Simulation summary

## Nb₅B₂P in Fmmm
r²SCAN+D3(BJ)-ATM+SOC results
density of states within about 0.4 eV of the Fermi level: 0.261 states/eV per atom

## Cs₂OsCl₅Br(100) slab in I4mm, 7.3 Å thick film
HSE06 results
net moment: 0.22 μB per atom

## NbWS3Se, Br substituting for Se in a sheet, 1 in 6
r²SCAN+SOC results
remark: doubtful
work function: 5.92 eV

## Ti₂CGe in R3̄m, neutral interstitial carbon, 28-atom supercell
r2SCAN results
density of states within about 0.4 eV of the Fermi level: 0.490 states/eV per atom

## SrBiO₂Cl(010) slab in P2₁/m, 8.4 Å thick film
MACE-MPA-0 (machine-learned potential) results
surface energy: 0.49 J/m²

## TaFePt₁₄ in P4/mmm, neutral nitrogen interstitial, 32-atom supercell
HSE06 results
net spin moment of the cell: 13.36 μB
largest spin moment on one atom: 3.849 μB

## HgSb₂(110) slab in I4₁/amd, 6.2 Å thick film
PBEsol results
calculated band gap: 0.00 eV

## MgCu₂In in P6₃/mmc, silver-on-copper substitution, site fraction 1/12
r2SCAN results
density of states within about 0.4 eV of the Fermi level: 0.268 states/eV per atom

## inverse perovskite Ti₃InN, yttrium-on-indium substitution, site fraction 1/8
r²SCAN+D3(BJ)-ATM results
calculated gap between filled and empty levels: 0.000 eV

## Hf₂Ta₂C₃(001) slab in C2/m, 5.3 Å thick film
PET-OMAD-S (machine-learned potential) results
surface energy: 2.40 J/m²

## Zr₄CN₃(112̄0) slab in P3̄m1, 8.0 Å thick film
LDA results
remark: doubtful: it includes the strain energy of another functional's geometry
surface energy: 3.01 J/m²

## K₂RbAg₃O₆ in P2/m
PBEsol results
longitudinal speed of sound in a polycrystal: 3.971 km/s
transverse speed of sound in a polycrystal: 2.084 km/s
elastic Debye temperature: 274.8 K

## Nb₅V(100) slab in C2/m, 19.4 Å thick film
r2SCAN results
mean distance to the nearest neighbour: 2.739 Å
distance between the film's outermost nuclei: 17.58 Å
shortest distance between two atoms: 2.620 Å

## Sc₅Pd₄Si₆ in C2/m, titanium-on-scandium substitution (12-fold site), site fraction 1/10
r²SCAN+D3(BJ) results
substitution energy: 0.64 eV

## Y₂GaGe₂ in C2/m
r2SCAN results
volume: 21.5 Å³ per atom

## W₂SnS₅Te in Cm
HSE06 results
calculated band gap: 0.79 eV

## Mg₂Cd₄Te₃Se₃ in P1
PBEsol results
mean electron mass: 0.10 electron masses

## Hf₄MnFe₃(110) slab in P4/mmm, 4.4 Å thick film
r2SCAN results
density of states within about 0.2 eV of the Fermi level: 1.085 states/eV per atom
spin polarisation near the Fermi level: -45.23 %
largest spin moment on one atom: 3.311 μB

## La₃CoBi in I4/mcm
r2SCAN results
lattice constant a: 7.579 Å
lattice constant c: 10.55 Å
density: 7.506 g/cm³
mean distance to the nearest neighbour: 2.765 Å
shortest distance between two atoms: 2.475 Å

## Cs₂In₂As₂S, (110) slab, ~12 Å thick, indexed on the ordered crystal's axes, outermost Cs replaced by Rb
HSE06 results
calculated band gap: 1.69 eV

## BaCaZn in P4/nmm, (110) surface, 5.4 Å film
r²SCAN+SOC results
remark: doubtful: it includes the strain energy of another functional's geometry
surface energy: 0.46 J/m²

## β-NaFeO2-type magnesium silicon nitride
r²SCAN-L results
calculated widest gap near the Fermi level: 4.483 eV
calculated gap between filled and empty levels: 4.483 eV
measured: band gap 5.6 eV (wurtzite-type superstructure, orthorhombic, powder, X-ray absorption and emission spectroscopy)

## NiCr₂S₄ in C2/m
PBEsol results
volume: 14.5 Å³ per atom

## Mg₄IrNiIn₂ in P6̄m2, manganese-on-magnesium substitution (next to 3 In, 3 Ir, 4 Mg and 1 Ni), site fraction 1/16
PBEsol+DMFT results
largest lasting moment of a d shell in the paramagnet: 3.575 μB
largest instantaneous moment of a d shell: 3.700 μB